## SrRh2O4 (space group Pmmn)
r2SCAN meta-GGA results
theoretical direct band gap: 1.82 eV

## ilmenite-type ZnTiO3 (space group R-3, #148)
r2SCANh results
theoretical direct band gap: 4.48 eV
mass density: 5.23 g/cm^3
experiment: band gap = 3.1 eV, density = 5.16 g/cm³

## KIrS2 (space group R-3m)
HSE06 hybrid DFT results
theoretical direct band gap: 2.50 eV

## HfSe2 (space group R-3m, #166)
optB86b-vdW results
theoretical direct band gap: 1.35 eV
experiment: HfSe2 (1T, P-3m1): smallest direct gap = 2.02 eV (reflectivity)

## NaTiON (space group Pmmn, #59)
HSE06 hybrid DFT results
theoretical direct band gap: 1.49 eV

## SmOI (space group P4/nmm, #129)
HSE06 hybrid DFT results
remark: 4f levels left out
theoretical direct band gap: 4.70 eV

## Li3NbSe4 (space group Pmn21)
r2SCAN+rVV10 results
theoretical direct band gap: 2.40 eV

## KZnH3 (space group R3m, #160)
HSE06 hybrid DFT results
theoretical direct band gap: 4.67 eV

## ZrOI2 (space group Immm, #71)
HSE06 hybrid DFT results
theoretical direct band gap: 2.01 eV

## Li2GePo3 (space group Cmc21, #36)
HSE06 hybrid DFT results
theoretical direct band gap: 1.29 eV
mass density: 5.88 g/cm^3
energy relative to competing phases: 89 meV atom⁻¹

## K3AlO3 (space group C2/m, #12)
HSE06 hybrid DFT results
theoretical direct band gap: 4.62 eV

## Ba2SrBiP (space group P-6m2, #187)
r2SCANh results
theoretical direct band gap: 1.34 eV
mass density: 5.04 g/cm^3

## CaYO(BO3) (space group Pnma, #62)
r2SCAN meta-GGA results
theoretical direct band gap: 4.95 eV

## RbKPb2O3 (space group R32)
HSE06 hybrid DFT results
theoretical direct band gap: 2.60 eV

## HgXe3 (space group P63/mmc)
HSE06 hybrid DFT results
theoretical direct band gap: 5.37 eV

## SnS2 (space group P-31c, #163)
HSE06 hybrid DFT results
theoretical direct band gap: 2.43 eV
experiment: SnS2 (CdI2 type, P-3m1): smallest direct gap = 2.88 eV (single crystal, forbidden direct transitions, optical absorption)

## chalcopyrite ZnSnAs2 (space group I-42d)
HSE06 hybrid DFT results
theoretical direct band gap: 0.76 eV
theoretical band gap with SOC: 0.64 eV
experiment: band gap = 0.73 eV (chalcopyrite, at Γ), band gap = 0.7 eV (polycrystal, thermal gap from Arrhenius slope of high-temperature conductivity)

## double perovskite Ba2ScTaO6 (space group Fm-3m)
HSE06 hybrid DFT results
theoretical direct band gap: 4.68 eV
experiment: band gap = 4.66 eV (powder, diffuse reflectance)

## AgI (space group Cm, #8)
HSE06 hybrid DFT results
theoretical direct band gap: 2.27 eV
experiment: AgI (P63mc): band gap = 2.8 eV

## Ca3CTe (space group Pm-3m, #221)
HSE06 hybrid DFT results
theoretical direct band gap: 0.07 eV
mass density: 3.41 g/cm^3
energy relative to competing phases: 198 meV atom⁻¹

## zinc-blende ZnS (space group F-43m)
HSE06 hybrid DFT results
theoretical direct band gap: 3.38 eV
experiment: band gap = 3.8 eV (sphalerite, p-type)

## LiVO3 (space group R3c)
HSE06 hybrid DFT results
theoretical direct band gap: 4.06 eV
experiment: LiVO3 (C2/c): band gap = 3.1 eV (powder, 295 K, diffuse reflectance)

## KSrSbO3 (space group R3m, #160)
HSE06 hybrid DFT results
theoretical direct band gap: 4.79 eV

## PtSnTe (space group Pca21, #29)
HSE06 hybrid DFT results
theoretical direct band gap: 0.37 eV

## CeOs4P12 (space group Im-3)
r2SCAN meta-GGA results
theoretical direct band gap: 0.27 eV
experiment: optical gap = 0.3 eV (filled skutterudite, optical)

## Cs4Cu2PdS6 (space group P-1, #2)
HSE06 hybrid DFT results
theoretical direct band gap: 2.06 eV

## NaBaPO4 (space group P3m1, #156)
HSE06 hybrid DFT results
theoretical direct band gap: 6.49 eV

## KNaB2O4 (space group R32, #155)
HSE06 hybrid DFT results
theoretical direct band gap: 5.84 eV

## KSr2SbS4 (space group Cm, #8)
HSE06 hybrid DFT results
theoretical direct band gap: 2.17 eV

## BaNiF5 (space group C2/m, #12)
r2SCAN+U results
theoretical direct band gap: 2.11 eV

## SrNiF6 (space group R-3, #148)
r2SCAN+U results
theoretical direct band gap: 2.52 eV

## In2Si2O7 (space group C2/m)
HSE06 hybrid DFT results
theoretical direct band gap: 4.82 eV
mass density: 5.01 g/cm^3
energy relative to competing phases: -12 meV atom⁻¹
experiment: density = 5112 kg/m³